First-principles data

ordered In₀.₅Ga₀.₅P (R3̄m)
functional: r²SCAN
density of states within about 0.4 eV of the Fermi level: 0.430 states/eV per atom

ordered W₀.₅Mo₀.₅GeSi (Amm2)
functional: PET-OMat-S (machine-learned potential)
energy of formation: -0.19 eV/atom

InGaBiI (P63mc), (10-10) surface, 8.8 Å film
functional: GGA-PBE
remark: doubtful
density of states within about 0.2 eV of the Fermi level: 0.096 states/eV per atom

ordered Sn₀.₅Si₀.₃₇₅Ge₀.₁₂₅O₂ (Immm)
functional: RPBE
remark: doubtful: it includes the strain energy of another functional's geometry
energy of mixing from SnGeO4 and SnSiO4 in the Cmmm structure: 3.049 meV/atom

(112̄0) LaYO₃ surface (P3m1), 5.7 Å thick film
functional: BLYP
electron affinity: 1.26 eV

ZnO, (101̄0)-oriented film, thickness ≈ 11 Å
functional: HSE06@PBE
computed band gap: 2.49 eV

AgPAsI (Pmm2), S substituting for As, 1 in 8
functional: GGA-PBEsol
density of states within about 0.4 eV of the Fermi level: 0.310 states/eV per atom

SnGeSiN₄ (Pm), neutral Sn vacancy (site 1 of 2), 28 atoms/cell
functional: PBE+D3
remark: doubtful: the moment doesn't fit the electron count, so bands are partly filled on this k-mesh
net spin moment of the cell: 3.044 μB
largest spin moment on one atom: 0.529 μB

(101̄0) hexagonal GaP surface, 9.9 Å thick film
functional: HSE06@PBE
ionization energy: 5.62 eV
experimental value: GaP (F-43m): ionisation energy = 6 eV (approximate)

Au4Pb2As2PSb (Cm)
functional: RPBE
density of states within about 0.4 eV of the Fermi level: 0.371 states/eV per atom

(1 0 1) FeGe₂ surface (I4/mcm), 3.7 Å thick film
functional: GGA-PBEsol
remark: not the ground state
mean distance to the nearest neighbour: 2.391 Å
distance between the film's outermost nuclei: 2.062 Å
shortest distance between two atoms: 2.391 Å

ordered AsSbBr₁.₅Cl₁.₅I₃, two-dimensional structure
functional: revPBE
remark: doubtful
electron affinity: 3.83 eV

(112̄0) GaBNP surface (R3m), 9.6 Å thick film
functional: GGA-PBE
mean distance to the nearest neighbour: 1.733 Å
distance between the film's outermost nuclei: 8.489 Å
shortest distance between two atoms: 1.419 Å

tetragonal CaTiO₃ (I4/mcm)
functional: rigid-ion Morse (force field)
volume: 11.3 Å³/atom
experimental value: volume = 11.76 Å³/atom (298 K, diffraction)

TiMoS₄ (P6̄m2), neutral Mo on the Ti site, 24-atom cell, μi = μi(pure element)
functional: PET-MAD-S 1.6 (machine-learned potential)
remark: doubtful: it includes the strain energy of another functional's geometry
defect formation energy: 1.42 eV

(1 1 0) ordered W₀.₅Mo₀.₅Si₂ surface (Cmme), 5.9 Å thick film
functional: WC
remark: doubtful: it includes the strain energy of another functional's geometry
surface energy: 2.78 J/m2

(1 1 0) NbFeSb surface (F4̄3m), 8.4 Å thick film
functional: GGA-PBE
remark: doubtful
surface energy: 1.91 J/m2

rutile (TiO₂), (1 1 0) surface, 9.7 Å thick film
functional: LDA
ionization energy: 7.73 eV
experimental value: ionisation energy = 8.2 eV ((110) face)

LaCuO2, (11-20) film, about 8 Å thick, with Al for the outermost La
functional: HSEsol
computed band gap: 3.50 eV

ordered GaAs₀.₅Sb₀.₅ (P3m1)
functional: PBE+D3(BJ)
remark: doubtful: it includes the strain energy of another functional's geometry
energy of formation: -0.16 eV/atom

(112̄0) RbLi₂H₃ surface (P3̄m1), 10.0 Å thick film
functional: r²SCAN
remark: doubtful: the cells may differ in a second way, such as a distortion that only some of them made, so their differences needn't come from the stated change
ionization energy: 3.01 eV

ordered GaP₀.₂₅As₀.₅Sb₀.₂₅ (Pmm2), neutral As on the Sb site, 32-atom cell, μi = μi(pure element)
functional: GGA-PBEsol
defect formation energy: -0.56 eV

rock-salt ZrC (Fm3̄m), N incorporated on the C sublattice, 1 out of 16
functional: GGA-PBE
density of states within about 0.4 eV of the Fermi level: 0.164 states/eV per atom

3R-MoTe2 (R3m), sheet, 4 layers
functional: LDA
cleavage energy: 0.24 J/m2

TiRhCoAl (P4mm), (110) surface, 8.5 Å film
functional: PET-OMAD-S (machine-learned potential)
surface energy: 1.79 J/m2

(1 1 1) MoIr₃ surface (Pm3̄m), 6.7 Å thick film
functional: LDA (VWN)
remark: doubtful: it includes the strain energy of another functional's geometry
surface energy: 2.85 J/m2

cubic Ba₂YTaO₆
functional: HSE06@PBE
computed smallest direct gap: 5.160 eV
experimental value: band gap = 4.6 eV (powder, diffuse reflectance)

ordered PtS₀.₂₅Se₁.₇₅ (Pm), As incorporated on the Se sublattice (site 5 of 5), 7.14% As doping
functional: r²SCAN
density of states within about 0.4 eV of the Fermi level: 0.173 states/eV per atom

(112̄0) NiTeSe surface (P3m1), 7.4 Å thick film
functional: GGA-PBE
remark: doubtful: it includes the strain energy of another functional's geometry
surface energy: 0.58 J/m2

Li3PS2Se2 (Fmm2), neutral Se-on-S antisite, 32-atom cell
functional: HSE06@PBE
computed widest gap near the Fermi level: 3.158 eV
computed gap between filled and empty levels: 3.158 eV

FeB-type LaSi
functional: LDA
density of states within about 0.4 eV of the Fermi level: 0.815 states/eV per atom

MoW₂O₉ (Cmmm)
functional: GGA-PBE
bulk modulus: 171 GPa